compound	space group	case	theory	remark	result	lab value
monoclinic LaCO	C2/m	-	HSE06@PBE	-	calculated widest gap near the Fermi level 4.612 eV; calculated gap between filled and empty levels 4.612 eV	-
ilmenite-type zinc metastannate	R$\bar{3}$	vanadium at the zinc position, 12.5% V	DD-RSH-CAM	-	calculated widest gap near the Fermi level 3.141 eV; calculated gap between filled and empty levels 1.597 eV; net spin moment of the cell 3 μB; largest spin moment on one atom 2.705 μB	undoped ZnSnO3 (R-3): optical gap 3.7 eV (at an unstated temperature, by optical absorption)
InSnSe3	-	sheet	HSE	-	calculated widest gap near the Fermi level 1.562 eV; calculated gap between filled and empty levels 1.562 eV	-
orthorhombic Mg$_3$Pb$_5$S$_8$	Amm2	-	LAK	-	calculated widest gap near the Fermi level 1.595 eV; calculated gap between filled and empty levels 1.595 eV	-
CaIrO3-type sodium nickel fluoride	-	neutral missing fluorine atom (site 1 of 2), 30-atom cell	mBJ	not the ground state	calculated widest gap near the Fermi level 4.394 eV; calculated gap between filled and empty levels 4.394 eV	-
monoclinic scandium sesquisulfide (Sc$_2$S$_3$)	C2/c	neutral missing scandium atom (site 1 of 2), 30-atom cell	DD-RSH-CAM	-	calculated widest gap near the Fermi level 1.437 eV; calculated gap between filled and empty levels 0.000 eV; net spin moment of the cell 1 μB; largest spin moment on one atom 0.330 μB	undoped Sc2S3 (Fddd): band gap 2.78 eV
orthorhombic CaPtAs	Pmc2$_1$	barium at the calcium position (next to 4 As and 6 Pt), 1 in 8	HSE12+SOC	-	calculated widest gap near the Fermi level 0.358 eV; calculated gap between filled and empty levels 0.358 eV	undoped CaPtAs (I41md): band gap 0 eV (a metal, no gap)
trigonal CsInVCl$_6$	P312	neutral vanadium self-interstitial, 27-atom cell	HSE	not the ground state	calculated widest gap near the Fermi level 0.795 eV; calculated gap between filled and empty levels 0.559 eV; net spin moment of the cell 8 μB; largest spin moment on one atom 2.586 μB	-
pyrochlore calcium pyroniobate	-	-	N12	-	calculated widest gap near the Fermi level 1.538 eV; calculated gap between filled and empty levels 1.538 eV	Ca2Nb2O7 (phase not stated): band gap 4.3 eV (powder)
CoB2SnO6	R-3	N substituting for O, 1 in 18	GW (G0W0 from r2SCAN)	doubtful	calculated widest gap near the Fermi level 2.422 eV	-
B-tantala	C2/c	neutral oxygen self-interstitial, 28-atom cell	GW (G0W0 from PBE)	-	calculated widest gap near the Fermi level 4.210 eV; calculated gap between filled and empty levels 4.210 eV	undoped Ta2O5 (phase not stated): band gap 4.0 eV
In2AlGa5As6Sb2	P3m1	far pair	HSE	-	calculated widest gap near the Fermi level 0.261 eV; calculated gap between filled and empty levels 0.261 eV	-
Mg2BeCd3Te6	P3m1	Sb substituting for Te (site 3 of 6), 4.17% Sb	DFT-LDA	doubtful: the moment doesn't fit the electron count, so bands are partly filled on this k-mesh	calculated widest gap near the Fermi level 0.724 eV; calculated gap between filled and empty levels 0.000 eV	-
orthorhombic Pb$_6$SnS$_7$	Immm	chlorine at the sulfur position (site 4 of 4), 1 in 14	r²SCAN	-	calculated widest gap near the Fermi level 0.501 eV; calculated gap between filled and empty levels 0.000 eV	-
Ba2Ag2SeTeF2	P4mm	neutral Se vacancy, 32-atom cell	HSE	-	calculated widest gap near the Fermi level 1.843 eV; calculated gap between filled and empty levels 1.843 eV	-
orthorhombic Tl$_2$Cu$_2$GeTe$_4$	Fmm2	-	HSE	doubtful	calculated widest gap near the Fermi level 0.627 eV; calculated gap between filled and empty levels 0.627 eV	-
Rb2Sb2SSe3	P1	-	HSE	-	calculated widest gap near the Fermi level 2.222 eV; calculated gap between filled and empty levels 2.222 eV	-
trigonal Ba$_3$Se$_2$Po	P$\bar{3}$m1	-	HSE06+SOC	-	calculated widest gap near the Fermi level 1.534 eV; calculated gap between filled and empty levels 1.534 eV	-
MgAg$_2$InF$_7$ weberite	-	titanium at the indium position, 1 in 4	HSE	-	calculated widest gap near the Fermi level 2.543 eV; calculated gap between filled and empty levels 0.922 eV; net spin moment of the cell 1 μB; largest spin moment on one atom 0.772 μB	-
HP2-silicon disulfide	P2$_1$/c	nickel at the silicon position (site 3 of 3), 1 in 12	DFT-LDA	doubtful	calculated widest gap near the Fermi level 1.478 eV	-
rhombohedral CdAl$_4$P$_4$Se	R3m	-	HSE	-	calculated widest gap near the Fermi level 2.265 eV; calculated gap between filled and empty levels 2.265 eV	-
rhombohedral Rb$_3$PoH	R$\bar{3}$m	neutral oxygen interstitial, 35-atom cell	DSH	-	calculated widest gap near the Fermi level 2.969 eV; calculated gap between filled and empty levels 2.969 eV	-
tetragonal Ga$_2$Se$_2$Te	I4$_1$md	arsenic at the tellurium position, 1 in 6	GGA-PBEsol	doubtful	calculated widest gap near the Fermi level 0.989 eV	-
tetragonal potassium ferrite (KFeO$_2$)	I$\bar{4}$2d	lead at the iron position, 1 in 8	r²SCAN	-	calculated widest gap near the Fermi level 0.898 eV; calculated gap between filled and empty levels 0.898 eV	-